zinc-blende mercury(II) selenide in F4̄3m
functional: r2SCAN+rVV10
longitudinal sound speed c_l: 2.96 km/s
shear wave velocity: 1.25 km/s
Debye temperature (Θ_D): 135 K
lab value: Debye temperature = 152 K (zinc blende, from elastic constants)

EuZn₂P₂ in P3̄m1
functional: LDA
Eu spin moment: 6.65 Bohr magnetons

wurtzite BeO in P63mc
functional: PBEsol, Reuss's bound at 300 K, on the crystal relaxed again in that
K_0: 207 GPa
lab value: bulk modulus = 220 GPa

KFeO₂ (potassium monoferrite) in Pbca
functional: rev-vdW-DF2
Fe spin moment: 3.16 Bohr magnetons
lab value: ordered moment = 3.91 μB (for Fe, neutron powder diffraction)